{"compound": "MoRuCo", "space_group": "Amm2", "method": "r²SCAN", "volume [Å³ per atom]": 13.0}
{"compound": "ScBiO4", "space_group": "Cmmm", "system": "at 6 GPa", "method": "r²SCAN", "volume [Å³ per atom]": 12.5}
{"compound": "HgGaN₃O₆", "space_group": "R3", "method": "HSE", "volume [Å³ per atom]": 15.2}
{"compound": "Ti₃Cr₂", "space_group": "R-3m", "method": "MACE-MPA-0 (machine-learned potential)", "volume [Å³ per atom]": 14.6}
{"compound": "In₃Ga₄BP₈", "space_group": "P3m1", "method": "GGA-PBEsol", "volume [Å³ per atom]": 20.9}
{"compound": "gadolinium vanadate (GdVO₄)", "space_group": "I4₁/amd", "system": "+0.75% (100) biaxial strain", "measured": "unstrained GdVO4 (I41/amd): volume 13.63 Å³/atom (diffraction)", "method": "PET-OMat-S (machine-learned potential)", "volume [Å³ per atom]": 14.4}
{"compound": "IrSbP", "space_group": "P2₁/c", "system": "+1.6% (001) biaxial strain", "method": "GGA-PBEsol", "volume [Å³ per atom]": 18.8}
{"compound": "NiPt", "space_group": "P2/m", "method": "MACE-MPA-0 (machine-learned potential)", "volume [Å³ per atom]": 13.5}
{"compound": "CuAg₂Sn₄", "space_group": "C2/m", "method": "PET-OMat-S (machine-learned potential)", "volume [Å³ per atom]": 22.7}
{"compound": "CsTlHg2Sb2", "space_group": "P-3m1", "method": "GGA-PBEsol", "volume [Å³ per atom]": 34.4}
{"compound": "KSnTa₂O₆", "space_group": "Fm-3m", "method": "MS2", "volume [Å³ per atom]": 12.9}
{"compound": "PbF4", "space_group": "C2/c", "measured": "PbF4 (I4/mmm): volume 14.48 Å³/atom (diffraction)", "method": "HSE06+D3", "remark": "doubtful: two programs disagree under rVV10", "volume [Å³ per atom]": 12.3}